First-principles data

HSE06 predicts that the (100) surface of InGa3N4 (I-42m) (9.3 Å film) has a computed minimum vertical band gap of 1.698 eV. Experiment gives InGa3N4 (alloy, P63mc) a band gap of 2.55 eV (film, 105 nm, 295 K, optical transmission). LDA gives monoclinic NaHClBr (Cm) a computed minimum vertical band gap of 4.287 eV.